Simulation summary

[DFT (r2SCAN)] Ti₂Ta₂N₃ in No. 139: V/N = 11.2 Å³ per atom
[hybrid DFT (HSE06)] In₂Au₃Sb₅ in No. 160: V/N = 31.3 Å³ per atom
[HISS] Cu₂HgGeS₂Te₂ in No. 5, -2% biaxial strain in the (010) plane: V/N = 23.5 Å³ per atom
[DFT (PBEsol)] NiPtCu₈ in No. 83, -0.8% biaxial strain in the (001) plane: V/N = 11.6 Å³ per atom
[DFT (PBEsol)] RbVOCl4 in C2: V/N = 25.1 Å³ per atom
[PET-OMat-S+D3(BJ) (machine-learned potential)] K2Li4LaAcAs4 in C2/m: V/N = 23.6 Å³ per atom
[rVV10] Bi₂S₃ in No. 166: V/N = 26.7 Å³ per atom [experiment: Bi2S3 (Pnma): volume 24.91 Å³/atom (diffraction)]
[hybrid DFT (HSE06)] HfOS in No. 129: V/N = 13.2 Å³ per atom
[PET-OMat-S (machine-learned potential)] Y6In2GaP3 in C2/m, +0.5% biaxial strain in the (010) plane: V/N = 25.9 Å³ per atom
[r2SCAN+rVV10] Cs₂KCuF₆ double perovskite, -1.6% biaxial strain in the (111) plane: V/N = 17.2 Å³ per atom
[DFT (r2SCAN)] TiPd₂Zn in No. 139: V/N = 14.5 Å³ per atom
[DFT (PBEsol)] In₇N₃As₃Sb in No. 44: V/N = 22.7 Å³ per atom
[rev-vdW-DF2] TeS₂ in No. 166, +3.6% uniaxial strain along [11-20]: V/N = 25.2 Å³ per atom
[DFT (PBEsol)] BaZnGe in No. 194: V/N = 26.6 Å³ per atom [experiment: volume 27.68 Å³/atom (diffraction)]
[DFT (LDA)] ordered Mg₀.₅Zn₀.₅Pt₃ in No. 225: V/N = 14.5 Å³ per atom
[r2SCAN+D3(BJ)-ATM] pyroxene-type BiGaO₃: V/N = 13.8 Å³ per atom